First-principles data

GaAlSe₃ [C2/m], 2D slab, thickness 1 layer
functional: rev-vdW-DF2
computed band gap: 1.70 eV

YCo2Si2 [I4/mmm], (100) surface, 9.6 Å film
functional: DFT (r2SCAN)
computed band gap: 0.00 eV

SiSnBi [Cm]
functional: DFT-LDA
computed band gap: 0.00 eV

SrH2PbO2Br2 [Cm], (010) surface, 6.0 Å film
functional: sX-LDA
computed band gap: 3.80 eV

LaAuZnAs₂(112̄0) [P3m1], d_slab = 4.3 Å
functional: vdW-DF3-opt1
computed band gap: 1.06 eV

LaI3 [Cmcm], sheet, 2 layers
functional: r²SCAN+D4
computed band gap: 2.40 eV
experiment: bulk LaI3 (Cmcm): band gap 3.3 eV

HfFeGe [I4/mmm]
functional: DFT-LDA
computed band gap: 0.00 eV

Mg₃RhCu₂ [P3̄m1]
functional: BEEF-vdW
computed band gap: 0.00 eV